Simulation summary

Compound & Space group & Case & lab value & Theory & Remark & Result \\
\hline
Fe2P & P-62m & - & saturation moment per atom 0.98 μB (single crystal, 4.2 K, magnetization along the principal axes) & optB88-vdW & - & net magnetic moment μ 0.98 μB per atom \\
SrB4O7 & Pmn21 & - & - & hybrid DFT (HSE06) & - & calculated smallest direct gap 9.57 eV \\
MoF$_5$ & C2/m & - & formation enthalpy -1387 kJ/mol (alkaline hydrolysis calorimetry) & vdW-DF-cx & - & E$_{form}$ -2.50 eV/atom \\
scheelite-type BaWO4 & I41/a & - & - & HSE06+D3 & the highest polar mode's & TO phonon wavenumber at the Brillouin zone centre 829 cm-1 \\
VKO$_3$ & Pbcm & - & band gap 3.1 eV (powder, 295 K, diffuse reflectance) & PBE0 & - & calculated energy band gap 5.56 eV \\
benitoite-type TiBaSi$_3$O$_9$ & - & - & volume 13.31 Å³/atom (diffraction) & rev-vdW-DF2 & - & mean atomic volume 13.5 Å³/atom \\
B1 TaC & - & - & volume 11.04 Å³/atom (diffraction) & rev-vdW-DF2 & - & mean atomic volume 11.1 Å³/atom \\
orthorhombic Sb2Se3 & Pnma & - & formation enthalpy -127.6 kJ/mol (orthorhombic, 298 K) & DFT (PBEsol) & - & E$_{form}$ -0.26 eV/atom \\
FeOCl & Pmmn & - & - & BLYP & it relaxed far from the starting structure; in its own antiferromagnetic order & net magnetic moment μ 0.00 μB per atom \\
cubic V$_2$FeO$_4$ & - & - & a = 8.453 Å (coulsonite) & r2SCAN+D4 & - & lattice parameter along the a axis 8.355 angstrom \\
hcp Tc & - & - & volume 14.30 Å³/atom (diffraction) & rev-vdW-DF2 & - & mean atomic volume 14.3 Å³/atom \\
defect chalcopyrite In$_2$HgSe$_4$ & - & - & - & HSE06, corrected for spin-orbit coupling & - & E$_{form}$ -0.59 eV/atom \\
ZrI$_3$ & Pmmn & - & ZrI3 (P63/mcm): volume 37.78 Å³/atom (diffraction) & r2SCAN+rVV10 & - & mean atomic volume 38.4 Å³/atom \\
tetragonal BiOCl & P4/nmm & - & formation enthalpy -1.268 eV/atom (298.15 K) & DFT-LDA & - & E$_{form}$ -1.54 eV/atom \\
sperrylite (PtAs$_2$) & - & - & volume 17.71 Å³/atom (diffraction) & OFR2 & - & mean atomic volume 17.9 Å³/atom \\
Ga$_3$Rh & P4$_2$/mnm & - & Ga3Rh (Cmc21): volume 15.56 Å³/atom (diffraction) & r2SCAN0 & - & mean atomic volume 16.9 Å³/atom \\
rock-salt HoN & - & - & a = 4.87 Å (powder) & PBE0 & - & lattice parameter along the a axis 4.850 angstrom \\
NdB$_6$ & Pm$\bar{3}$m & - & bulk modulus 205 GPa (200 K, from elastic constants) & vdW-DF3-opt2 & - & incompressibility 179 GPa \\
perovskite RhLaO$_3$ & - & on the r2SCAN structure & band gap 1.35 eV & G0W0@r2SCAN & - & calculated energy band gap 1.62 eV \\
SmNaP$_2$S$_6$ & P2$_1$/c & - & - & B3LYP & 4f levels left out & calculated smallest direct gap 4.05 eV \\
Cr$_5$Ge$_3$ & I4/mcm & - & - & optB88-vdW & in its own antiferromagnetic order & net magnetic moment μ 0.00 μB per atom \\
orthorhombic FeNdO$_3$ & - & - & a = 5.579 Å (polycrystal, 295 K, powder XRD, on the paper's own axes) & revTPSS & - & lattice parameter along the a axis 5.622 angstrom; lattice constant b 7.757 angstrom; cell parameter along the c axis 5.434 angstrom \\
chalcopyrite InCuS$_2$ & - & - & a = 5.528, c = 11.08 Å (chalcopyrite, 298 K) & DFT (PBE) & - & lattice parameter along the a axis 5.577 angstrom; cell parameter along the c axis 11.236 angstrom \\
In$_2$Li$_2$GeSe$_6$ & Cc & - & - & SCAN & - & E$_{form}$ -0.80 eV/atom \\
wurtzite-stannite CdCu$_2$GeS$_4$ & Pmn2$_1$ & - & - & B3LYP & - & E$_{form}$ -0.55 eV/atom \\
monazite SmPO$_4$ & - & - & static permittivity 11.1 (ceramic, microwave frequency) & BLYP & - & low-frequency dielectric constant 12.8 \\
CsCl-type TmCd & Pm-3m & - & volume 24.21 Å³/atom (diffraction) & rVV10 & - & mean atomic volume 25.5 Å³/atom \\
CdI2-type CoBr$_2$ & - & - & - & PBE+D3 & D3 may have made this false & electronic part of the relative permittivity (ε$_{el}$) 8.89 \\
Na3Li(SO4)2·6H2O & R3c & - & - & r2SCAN0 & - & calculated energy band gap 8.28 eV \\
RbYTe$_2$O$_6$ & Pnma & - & volume 17.90 Å³/atom (298 K, diffraction) & B3LYP & - & mean atomic volume 19.9 Å³/atom \\
zincochromite (Cr$_2$ZnO$_4$) & - & - & - & r2SCAN, with HSE06's ε∞ & - & low-frequency dielectric constant 9.3 \\
PbAg$_7$P$_3$S$_{12}$ & P2$_1$/c & - & - & B3LYP & it relaxed far from the starting structure & E$_{form}$ -0.32 eV/atom \\